Computed values

HSE06 hybrid DFT predicts that neutral V_{Y} in BaYCuNiO5 [P4mm] (36-atom cell, chemical potentials of the pure elements) (remark: doubtful: it includes the strain energy of another functional's geometry) has a defect formation enthalpy ΔHf of 11.19 eV. r2SCAN meta-GGA predicts that a neutral Si vacancy in orthorhombic TiNiSi [Pnma] (24-atom cell, from the pure elements) has a defect formation enthalpy ΔHf of 3.83 eV. GGA-PBEsol predicts that FeP [C2/m] has a bulk modulus B of 220 GPa. When FeP (MnP-type orthorhombic, Pnma) is measured, the bulk modulus is 205 GPa (high-pressure diffraction). HSE06 hybrid DFT gives YSc4AlN6 [P3m1] a calculated widest gap in the density of states around EF of 1.019 eV and a calculated occupied-unoccupied gap of 1.019 eV. r2SCAN meta-GGA gives a (110)-oriented surface of La3CuO6 [P2/m] (12.6 Å thin film) an EA of 4.35 eV. MACE-MPA-0 (machine-learned potential) predicts that TiAlBr2Cl4 [P-1] has a bulk modulus B of 26 GPa. GGA-PBEsol predicts that a (001)-oriented surface of Pd4P [I4_1/a] (11.1 Å thin film) has a γ_surf of 1.77 J m⁻². HSE06+D3 gives ZrTiSe6 [P-1] a calculated band gap Eg of 0.94 eV. r2SCAN+SOC gives Ti substituting for Hf in HfZrCTe [P-3m1] (1 in 8) (remark: doubtful: it includes the strain energy of another functional's geometry) a substitution energy E_sub of 0.35 eV. r2SCAN meta-GGA gives P_{Te} (site 1 of 2) in Ta2WSe4Te2 [P3m1] (1-in-8 replacement) (remark: doubtful: it includes the strain energy of another functional's geometry) a substitution energy E_sub of 0.20 eV. TM predicts that Sn3TeSe8 [R-3m] (remark: doubtful: it includes the strain energy of another functional's geometry) has a formation enthalpy of -0.34 eV/atom. HISS gives a (11-20)-oriented surface of ordered Mg0.25Cd0.75S0.25Te0.75 [R3m] (11.2 Å thin film) a calculated band gap Eg of 2.58 eV.